Calculated properties

Within DFT-HSE06, Fe3Ge (Pm-3m) (-3% axial strain along [111] at fixed cross-section) is found to have an electronic DOS in a window of about ±0.2 eV centered on the Fermi energy of 0.305 states/eV per atom, a spin polarisation in the vicinity of the Fermi level of -20.75 %, a maximum spin magnetic moment on a single atom of 3.003 μ_B and a uniaxial stress (tension positive) of -9.618 GPa. In experiments on unstrained Fe3Ge (Pm-3m), the ordered moment is 2.2 μB (for Fe, magnetization and Mossbauer spectroscopy).
Within AM05+SOC, Pt2Al3 (I4/mmm) is found to have an electronic DOS in a window of about ±0.2 eV centered on the Fermi energy of 0.254 states/eV per atom.
Within DFT-r2SCAN, ordered W0.25Mo0.75N (P-3m1) is found to have an electronic DOS in a window of about ±0.2 eV centered on the Fermi energy of 0.343 states/eV per atom.
CoPdAg2In (P3m1) was studied in DFT-HSE06, where its electronic DOS in a window of about ±0.2 eV centered on the Fermi energy equals 0.387 states/eV per atom, its spin polarisation in the vicinity of the Fermi level equals -15.64 % and its maximum spin magnetic moment on a single atom equals 2.111 μ_B.
Within DFT-PBEsol, dhcp palladium (-0.8% axial strain in the [11-20] direction) is found to have an electronic DOS in a window of about ±0.2 eV centered on the Fermi energy of 2.129 states/eV per atom, a Fermi velocity averaged over the Fermi surface of 2.425 10⁵ m/s, a total energy per atom referenced to zero strain of 0.403 meV per atom and a uniaxial stress (tension positive) of -1.304 GPa.
L12 TaIr3 (Pm-3m) was studied in DFT-HSE06, where its electronic DOS in a window of about ±0.2 eV centered on the Fermi energy equals 0.214 states/eV per atom and its Fermi velocity averaged over the Fermi surface equals 8.491 10⁵ m/s.
Within HSE06+D3(BJ), PtPdSe4 (C2/m) (under biaxial strain of -1.5% in the (100) plane) is found to have an electronic DOS in a window of about ±0.2 eV centered on the Fermi energy of 0.216 states/eV per atom, a total energy per atom referenced to zero strain of 5.457 meV per atom and a mean in-plane normal stress in the tension-positive convention of -3.102 GPa.
ordered Sr0.5Ca0.5Ir2Ge2 (Cmmm) was studied in r²SCAN+SOC, where its electronic DOS in a window of about ±0.2 eV centered on the Fermi energy equals 0.258 states/eV per atom.